| Compound | Space group | Case | Method | Result | measured |
|---|---|---|---|---|---|
| orthorhombic silicon(IV) oxide (SiO2) | Fddd | -0.5% strain applied along the [100] axis | SevenNet-l3i5 (machine-learned potential) | average volume per atom 14.0 Å^3/atom | unstrained SiO2 (P3221): volume = 13.03 Å³/atom (diffraction) |
| trigonal GaAlAsSb | P3m1 | under biaxial strain of -0.5% in the (0001) plane | rSCAN | E(ε) − E(0) 0.654 meV/atom; ⟨σ∥⟩ (tension positive) -0.712 GPa | - |